| Formula | Space group | System | Functional | Remark | Result | observed |
|---|---|---|---|---|---|---|
| Li2Mg2SbAs | P4mm | - | HSE06 | - | calculated smallest direct gap 1.310 eV | - |
| KLiCdO2 | C2/m | - | HSE06 | - | calculated smallest direct gap 2.659 eV | - |
| InGaCdO4 | R3m | - | GW (G0W0 from r²SCAN) | - | calculated smallest direct gap 2.020 eV | - |
| CsSiSe3 | P-1 | - | PBEsol | - | calculated smallest direct gap 1.806 eV | - |
| YScN2 | Pmmn | (001) in-plane biaxial strain of +1.5% | rev-vdW-DF2 | doubtful: the gap is so narrow that the bands may be crossed or inverted | calculated smallest direct gap 0.058 eV | - |
| spinel zinc gallate | - | - | r²SCAN+D3(BJ) | - | calculated smallest direct gap 3.480 eV | - |
| wurtzite GaP | P63mc | +0.5% biaxial strain in the (11-20) plane | LDA | - | calculated smallest direct gap 1.248 eV | GaP (wurtzite, P63mc): band gap 2.13 eV (nanostructure, 4 K) |
| strontium peroxide | Cmcm | in the CaO2 lattice | HSE06 | - | calculated smallest direct gap 5.150 eV | - |
| Ag2CuTaTe4 | P-42m | at 6 GPa | r²SCANh | - | calculated smallest direct gap 2.004 eV | - |
| Ag2WTe4 | I-42m | - | r²SCAN+rVV10 | - | calculated smallest direct gap 0.852 eV | - |
| Pb2SeS | C2/m | - | rVV10 | - | calculated smallest direct gap 0.330 eV | PbS0.5Se0.5 (alloy, Fm-3m): band gap 0.33 eV (300 K) |
| MgBeGe2P4 | I-4 | (110) in-plane biaxial strain of -1% | r2SCAN | - | calculated smallest direct gap 1.474 eV | - |
| orthorhombic tridymite (silicon dioxide) | C222_1 | pressurized to 4.5 GPa | r²SCAN+D3(BJ) | - | calculated smallest direct gap 6.643 eV | SiO2 (P42/mnm) at ambient pressure: optical gap 8.75 eV (single crystal, 290 K, optical absorption threshold) |
| CaSr3S4 | P4/mmm | - | RS-DDH | - | calculated smallest direct gap 3.859 eV | - |
| BaMg2Sb2 | I4/mmm | - | B1WC | - | calculated smallest direct gap 1.413 eV | - |
| InGaAl3P5 | Imm2 | - | HSE06 | - | calculated smallest direct gap 2.300 eV | - |
| B2AsN | P-4m2 | +1.5% biaxial (001) strain at constant perpendicular cell length | HISS | - | calculated smallest direct gap 1.274 eV; energy relative to the unstrained cell 6.915 meV/atom; mean in-plane stress, positive in tension 7.727 GPa | - |
| Zn8S6TeSe | Pm | - | evGW0@r²SCAN | - | calculated smallest direct gap 3.298 eV | - |
| CsYS2 | R-3m | in the CsLaS2 lattice | PBEsol | - | calculated smallest direct gap 2.598 eV | - |
| rhombohedral germanium monotelluride | - | ε_[11-20] = +3%, uniaxial | HSE06 | - | calculated smallest direct gap 1.062 eV | - |
| ordered Cd0.25Zn0.75O | R3m | - | HSE06 | - | calculated smallest direct gap 1.673 eV | Cd0.25Zn0.75O (alloy, P63mc): band gap 2.46 eV (film, near-band-edge luminescence) |
| RbCsI2Se6 | Pm | - | HSE06 | - | calculated smallest direct gap 0.830 eV | - |
| Ba3BSbO3 | P63/mmc | on the lattice of Sr3BSbO3 | HSE06 | - | calculated smallest direct gap 2.257 eV | - |
| CdSiN2 | I-42d | - | HSE06 | - | calculated smallest direct gap 3.512 eV | - |